Task: estimate the DFT-PBEsol result for AlGaInN4Sc [No. 74] (+0.8% isotropic strain within the (010) plane).
Answer: electron effective mass 0.23 m_e

Q: What does PET-OMat-S (machine-learned potential) give for I2Li4Se2Sr [No. 123]?
A: The mean atomic volume is 28.7 A^3/atom.

Q: What does revPBE give for CaMn2O4 [C2/c] (remark: doubtful: it includes the strain energy of another functional's geometry)?
A: The enthalpy of formation is -2.00 eV per atom.

Q: What does DFT-PBEsol give for HfPtSi [Pnma] (+1% biaxial strain in the (001) plane)?
A: The maximum distance from Hf to its first-shell neighbors is 3.466 angstrom and the perpendicular strain ε⊥ along the (001) normal is -0.697 %.

Task: estimate the DFT-PBEsol result for Cu2InO4Sc [No. 164].
Answer: unit-cell edge length a 3.256 angstrom, c-axis lattice parameter 11.44 angstrom, density 5.546 g/cm3 and mean nearest-neighbour (NN) spacing 1.900 angstrom

Task: estimate the DFT (r2SCAN) result for Mg3O4Zn [No. 123].
Answer: bulk modulus B0 176 GPa

Task: estimate the DFT-PBEsol result for Ru5Co4Ni [P4/mmm] (remark: doubtful).
Answer: DOS near EF (about ±0.2 eV) 1.600 states/eV per atom and DOS spin polarization near EF -40.30 %

Q: What does MEAM (force field) give for CoMn2Ni [No. 47] (ε_biax = +2.25% in the (100) plane, all other strains zero)?
A: The total energy per atom referenced to zero strain is 13.36 meV/atom and the average in-plane stress (tensile positive) is 7.780 GPa.

Task: estimate the DFT-PBE result for Al8CoCu2Pt [No. 21].
Answer: mean atomic volume 15.0 A^3/atom

Q: What does DFT-PBE give for Al3B5C [No. 38] (+3% isotropic strain within the (001) plane)?
A: The mean atomic volume is 9.2 A^3/atom.

Q: What does DFT-PBEsol give for Ge3Si5 [No. 35]?
A: The mean atomic volume is 21.1 A^3/atom.

Task: estimate the PBE0 result for In2SbP [P-4m2] (on the lattice of In2AsP).
Answer: calculated bandgap energy 1.32 eV

Q: What does DFT-PBEsol give for AuO2Sc [No. 194]?
A: The density is 8.364 g/cm3, the mean nearest-neighbour (NN) spacing is 2.049 angstrom, the unit-cell edge length a is 3.221 angstrom, the c-axis lattice parameter is 12.10 angstrom and the ⟨d⟩ from the Sc site to its 6 NNs is 2.110 angstrom.

Q: What does DFT-PBE give for Sr2TiSnO6 [P4/mmm]?
A: The mean atomic volume is 13.0 A^3/atom.

Q: What does DFT-PBE give for HfGe2SiO8 [C2] (remark: doubtful)?
A: The harmonic mean of the directional hole effective masses is 3.915 m_e.

Q: What does GLLB-SC give for CaO6PbTi2 [No. 99] (under 10 GPa pressure) (remark: doubtful)?
A: The electron effective mass is 0.82 m_e.

Task: estimate the MACE-MPA-0 (machine-learned potential) result for Ba3HfO9Ti2 [No. 99] (under uniaxial strain of -2% in the [001] direction).
Answer: total energy per atom referenced to zero strain 2.432 meV/atom and axial stress under uniaxial loading (tensile positive) -3.650 GPa

Q: What does PBE+U give for Fe6O7Rb2 [No. 58]?
A: The unit-cell edge length a is 10.87 angstrom, the unit-cell edge length b is 10.90 angstrom and the c-axis lattice parameter is 3.703 angstrom.

Q: What does SCAN give for NaAs [P4/mmm]?
A: The mean atomic volume is 19.6 A^3/atom.

Q: What does PET-OMAD-S (machine-learned potential) give for SeSn3Te2 [No. 139]?
A: The mean atomic volume is 29.5 A^3/atom.

Q: What does DFT (r2SCAN) give for HfO8Ti2Zr [No. 12] (+1% isotropic strain within the (100) plane)?
A: The electron effective mass is 1.02 m_e.

Task: estimate the DFT (LDA) result for BaCaVO4 [I4mm] (on the lattice of SrCaVO4).
Answer: DOS near EF (about ±0.2 eV) 0.328 states/eV per atom and max. atomic spin moment ms 0.514 μ_B

Measurements on Ti (P63/mmc) find a volume of 17.66 Å³/atom (diffraction).
Task: estimate the DFT-PBE result for titanium [No. 225].
Answer: mean atomic volume 17.3 A^3/atom

Q: What does DFT-PBE give for AlCoMnTa [No. 216] (under uniaxial strain of -0.75% in the [110] direction)?
A: The mean atomic volume is 13.1 A^3/atom.